With rVV10, we obtain for NaV2O4 [C2/c] an a-axis length of 11.765 Å, a unit cell dimension b of 5.785 Å, a c of 5.041 Å and a ∠(a, c) of 105.77 deg.

Calculations on BaSrTi2O6 (BST50) [Fm-3m] with GGA-PBE yield an a-axis length of 7.959 Å.

With RPBE, we obtain for K3GdF6 [P21/c] an a-axis length of 6.612 Å, a unit cell dimension b of 6.830 Å, a c of 11.544 Å and a ∠(a, c) of 124.38 deg. In the lab, it shows a = 6.376, b = 6.592 Å (single crystal, single-crystal X-ray diffraction, on the paper's own axes).

Calculations on MgCu2-type ScNi2 with revTPSS yield an a-axis length of 6.817 Å. Measurements on it find a = 6.926 Å (C15 Cu2Mg type).

Calculations on LiMgPO4 [Pnma] with HSE yield an a-axis length of 10.145 Å, a unit cell dimension b of 5.903 Å and a c of 4.681 Å. Experimentally, LiMgPO4 (Pnma) has a = 10.147, b = 5.909, c = 4.692 Å (diffraction, on the paper's own axes).

With BEEF-vdW, we obtain for LuCoC2 [Amm2] an a-axis length of 3.450 Å, a unit cell dimension b of 4.484 Å and a c of 5.987 Å. Experiment gives it a = 3.421, b = 4.488, c = 5.989 Å (295 K, powder X-ray diffraction, on the paper's own axes).

Calculations on PbCu2O2 [C2/c] with r²SCAN yield an a-axis length of 8.128 Å, a unit cell dimension b of 8.379 Å, a c of 6.025 Å and a ∠(a, c) of 132.58 deg. As measured, it has a = 8.223, b = 8.289, c = 6.015 Å (diffraction, on the paper's own axes).

With r²SCAN+rVV10, we obtain for BaHgSe2 [Pmc21] an a-axis length of 4.374 Å, a unit cell dimension b of 14.906 Å and a c of 7.608 Å. In experiments on it, a = 4.358, b = 14.881, c = 7.59 Å (153 K, diffraction, on the paper's own axes).